At the GW (G0W0 from PBE) level, antifluorite Li2S (Fm-3m) (-2% biaxial strain in the (001) plane) shows a computed band gap of 4.89 eV.

According to vdW-DF-cx, Ta2VP3 (P-6) has an energy of formation of -0.32 eV/atom.

At the hybrid DFT (HSE06) level, BiAsS2 (P3m1) (on the lattice of BiAsSe2) shows a computed band gap of 0.00 eV.

At the DFT (r2SCAN) level, ZrMoSi4 (P2) (+0.8% biaxial strain in the (010) plane) shows a lattice constant a of 4.855 Å, a lattice constant b of 6.604 Å, a lattice constant c of 8.448 Å, a density of 5.510 g/cm³, a mean distance to the nearest neighbour of 2.565 Å and a shortest distance from Zr to its first shell of neighbours of 2.637 Å.

According to DFT (PBE), Nb3Mo2CN4 (Amm2) (+1.5% biaxial strain in the (001) plane, other dimensions held) has a mean distance to the nearest neighbour of 2.232 Å, a shortest distance from Mo to its first shell of neighbours of 2.211 Å and a longest distance from Mo to its first shell of neighbours of 2.240 Å.

According to hybrid DFT (HSE06), Ba2ZrTiO6 (P4/mmm) has a computed band gap of 3.66 eV. In experiments on Ba2ZrTiO6 (alloy, Pm-3m), the band gap is 3.3 eV (diffuse reflectance).

At the TPSS level, AuGaSeTe (R3m) shows a density of states within about 0.2 eV of the Fermi level of 0.180 states/eV per atom and a mean Fermi velocity of 4.033 10⁵ m/s.

According to HSE03, ordered Sc0.5Al0.5N (P4/mmm) (-0.8% biaxial strain in the (110) plane) has a computed smallest direct gap of 1.567 eV.

At the PET-OMAD-S (machine-learned potential) level, ordered Hf0.25Zr0.75N (P-3m1) (P-3m1 order with 25% unlike pairs) shows an energy of formation of -1.93 eV/atom.

According to RPBE, HfNiSi (F-43m) (+2.25% uniaxial strain along [001], other dimensions held) has a computed smallest direct gap of 1.198 eV.

According to DFT-LDA, ordered Zr0.5Hf0.5O2 (P21) has a volume of 11.2 Å³/atom.

At the PET-MAD-S 1.6 (machine-learned potential) level, NbZr3Si2Ge2 (Pm) shows a shear modulus (Hill average) of 81.76 GPa, a Young's modulus (Hill average) of 203.1 GPa, a Poisson's ratio (Hill average) of 0.242, a longitudinal speed of sound in a polycrystal of 5.982 km/s, a transverse speed of sound in a polycrystal of 3.489 km/s and an elastic Debye temperature of 443.3 K.

At the PET-OMat-S (machine-learned potential) level, SrHF (F-43m) (on the lattice of BaHF) shows a lowest optical phonon at the zone centre (negative if imaginary) of 98.36 cm⁻¹.

According to rev-vdW-DF2, CrFeSe2 (P-4m2) has a computed band gap of 0.00 eV.

At the vdW-DF2 level, MnBr2 (P-3m1) (remark: not the ground state) shows a net moment of 1.67 μB/atom.

At the SevenNet-0 (machine-learned potential) level, PtPdMn2 (C2/m) (remark: not the ground state) shows a volume of 13.5 Å³/atom.

At the DFT (PBEsol) level, an isolated sheet of ordered W0.5Mo0.5O3 (+0.8% biaxial strain in its plane) shows a hole mass (harmonic mean over directions) of 1.199 m_e, an energy relative to the unstrained cell of 1.241 meV/atom and a mean in-plane stress, positive in tension of 1.591 N/m.

According to HSE06@PBE, ZrGeSiO6 (P2) has a computed smallest direct gap of 6.276 eV.

According to PET-OMat-S+D3(BJ) (machine-learned potential), ordered In0.5Ga0.5As (P3m1) has an energy of formation of -0.20 eV/atom.

According to DFT-LDA, ordered Mg0.5Zn0.5O (P3m1) (+3% biaxial strain in the (0001) plane, other dimensions held) (remark: without LO-TO splitting) has a top optical phonon of 504 cm-1.

According to optB88-vdW, TaMoSe4 (P-6m2) (+2.4% uniaxial strain along [1-100]) has a density of states within about 0.2 eV of the Fermi level of 0.439 states/eV per atom.

At the PET-MAD-S 1.6 (machine-learned potential) level, GeSiO4 (Imm2) shows a volume of 18.6 Å³/atom.

At the DFT (r2SCAN) level, Sr2HfTiO6 (Amm2) shows a density of 6.330 g/cm³, a mean distance to the nearest neighbour of 2.091 Å, a lattice constant a of 7.960 Å, a lattice constant b of 5.712 Å, a lattice constant c of 5.742 Å and a mean distance from the Sr site to its 5 nearest neighbours of 2.761 Å.

According to HSE06@PBE, ordered W0.75Mo0.25Se2 (Pmm2) has a computed band gap of 1.35 eV.

According to HSE06@PBE, Cs2PdI6 (I4/mmm) has a computed smallest direct gap of 1.250 eV.

At the GW (G0W0 from PBEsol) level, Na2HgO2 (I4/mmm) (+2.4% shear strain between [100] and [001]) shows a computed smallest direct gap of 3.626 eV.

At the SevenNet-0 (machine-learned potential) level, MoP2 (C2/m) shows a lowest optical phonon at the zone centre (negative if imaginary) of 114.0 cm⁻¹.

At the DFT (r2SCAN) level, VFe2Co (P4/mmm) (+1.5% uniaxial strain along [100]) (remark: doubtful) shows a density of states within about 0.2 eV of the Fermi level of 0.699 states/eV per atom, a mean Fermi velocity of 3.266 10⁵ m/s, a spin polarisation near the Fermi level of -21.80 % and a largest spin moment on one atom of 2.535 μB.

According to HSE06@PBE, a sheet of CdInAlO4 has a computed smallest direct gap of 1.653 eV.

According to GFN1-xTB (tight binding), graphite (C) (P63/mmc) (+1% biaxial strain in the (0001) plane) has a lowest optical phonon at the zone centre (negative if imaginary) of 21.97 cm⁻¹.

According to PBE+D3(BJ), Ga4TeSeS2 (P3m1) (-1% uniaxial strain along [1-100]) has an energy relative to the unstrained cell of 0.716 meV/atom and a uniaxial stress, positive in tension of -0.854 GPa.

According to PET-MAD-S 1.6 (machine-learned potential), Sn6SSe3Te2 (C2/m) has a shear modulus (Hill average) of 22.14 GPa, a Young's modulus (Hill average) of 56.96 GPa, a Poisson's ratio (Hill average) of 0.286, a longitudinal speed of sound in a polycrystal of 3.521 km/s, a transverse speed of sound in a polycrystal of 1.927 km/s and an elastic Debye temperature of 209.0 K.